DFT results

Within WC, CdMg3Te4 in P-43m is found to have a V/N of 34 Å³/atom.
Within r²SCAN, MgAl2O4 in Cmcm (-0.5% uniaxial strain along [001]) is found to have a unit cell dimension a of 2.778 angstrom, a lattice constant b of 9.182 angstrom, a c of 9.325 angstrom, a calculated density of 3.973 g cm⁻³, an average distance from each atom to its closest neighbor of 1.897 angstrom and a smallest first-neighbour distance of magnesium of 2.016 angstrom. In experiments on MgAl2O4 (Cmcm), a = 2.79, b = 9.213, c = 9.397 Å (single crystal, single-crystal X-ray diffraction, on the paper's own axes). In experiments on unstrained MgAl2O4 (cubic, Fd-3m), the density is 3.59 g/cm³ (theoretical density).
Within r²SCAN, Cd2Pd in P-3m1 (remark: without LO-TO splitting) is found to have a highest-frequency Γ mode without LO–TO splitting of 171 1/cm.
Within HSE12, ZnCuMg4 in I422 is found to have a V/N of 19 Å³/atom.
Within GGA-PBEsol, TiLa2CaO6 in R3 (on the lattice of CaLa2HfO6) is found to have a static dielectric constant of 30.
ZnCa2O3 in Immm (on the lattice of Sr2ZnO3) was studied in HSE, where its wavenumber of the lowest-lying optical phonon at the Brillouin zone centre (negative if imaginary) equals -178.6 1/cm.
Within GGA-PBEsol, Tl2CaSiSe4 in I-42m is found to have an elastic stiffness c44 of -3.58 GPa.
Within HSEsol+SOC, RuW in Pmma is found to have a calculated bandgap of 0.0 eV. As measured, RuW (phase not stated) has a band gap of 0 eV (a metal, no gap).